Simulation summary

We ran r2SCANh on brown phase BaNd2CuO5 (remark: 4f levels left out) and found that its calculated least direct gap is 3.51 eV.
In the lab, MgB2 (P6/mmm) shows a = 3.086, c = 3.521 Å (hexagonal). We ran BLYP on AlB2-type MgB2 (#191) and found that its lattice constant a is 3.083 Å and its lattice constant c is 3.559 Å.
Experiment gives Ba3InS4Cl (I4/mcm) a volume of 27.93 Å³/atom (296 K, diffraction). When Ba3InS4Cl (#140) is calculated with r2SCAN+D3, the volume is 27.9 Å³/atom.
We ran SCAN on spinel ZnGa2O4 and found that its elastic constant C33 is 273 GPa, its elastic constant C44 is 124 GPa and its elastic constant C66 is 124 GPa.
Experiment gives Bi (R-3m) a volume of 35.39 Å³/atom (diffraction). When Bi-I is calculated with optB88-vdW, the volume is 36.5 Å³/atom.
Measurements on GeTe (R3m) find a formation enthalpy of -32.64 kJ/mol, or -0.16912 eV/atom (298 K). When α-GeTe (#160) is calculated with DFT (r2SCAN), the energy of formation is -0.03 eV/atom.
We ran vdW-DF3-opt2 on V2CAs (P63/mmc) and found that its spin moment of V is 0.00 μB.
Experimentally, CuB2O4 (I-42d) has a = 11.484, c = 5.62 Å (diffraction). When CuB2O4 (#122) is calculated with revPBE, the lattice constant a is 11.668 Å and the lattice constant c is 5.733 Å.
We ran SCAN on omeiite (OsAs2) (Pnnm) and found that its energy of formation is -0.28 eV/atom.
When Cu2O(SO4) (C2/m) is measured, the volume is 11.94 Å³/atom (diffraction). When dolerophanite (Cu2O(SO4)) is calculated with DFT (PBEsol), the volume is 11.9 Å³/atom.
We ran PBE, Reuss's bound, as under hydrostatic pressure on ulexite (NaCaB5O6(OH)6·5H2O) and found that its bulk modulus is 29 GPa.
Experiment gives InAs (F-43m) a shear modulus of 28 GPa, a Young's modulus of 74 GPa, a Poisson's ratio of 0.28 (polycrystal), a C11 of 83.4 GPa (293 K) and a C12 of 45.26 GPa. We ran r2SCAN+D3 on InAs and found that its isotropic shear modulus is 29.0 GPa, its isotropic Young's modulus is 75.0 GPa, its isotropic Poisson's ratio is 0.291, its elastic constant C11 is 84.7 GPa, its elastic constant C12 is 47.4 GPa and its elastic constant C13 is 47.4 GPa.
We ran DFT (r2SCAN) on Lu5In3 (#193) and found that its cohesive energy is 4.05 eV per atom.
In the lab, CdTe (F-43m) shows a zone-centre TO phonon of 141 cm⁻¹ (zincblende). We ran PET-OMAD, harmonic, on a structure that the potential relaxed and DFT didn't on CdTe and found that its TO phonon at Γ is 143 cm⁻¹.
As measured, Ca2Ge (Pnma) has a = 7.734, b = 4.834, c = 9.069 Å (diffraction, on the paper's own axes). When orthorhombic Ca2Ge is calculated with HSEsol, the lattice constant a is 7.606 Å, the lattice constant b is 4.806 Å and the lattice constant c is 8.970 Å.
In experiments on ZnSe (F-43m), the shear modulus is 29.1 GPa, the Young's modulus is 70 GPa (CVD material), the Poisson's ratio is 0.29, the C11 is 89.5 GPa (cubic, single crystal, 300 K, ultrasonic) and the C12 is 48.81 GPa (single crystal). We ran LAK on ZnSe and found that its isotropic shear modulus is 31.6 GPa, its isotropic Young's modulus is 81.0 GPa, its isotropic Poisson's ratio is 0.281, its elastic constant C11 is 86.3 GPa, its elastic constant C12 is 49.3 GPa and its elastic constant C13 is 49.3 GPa.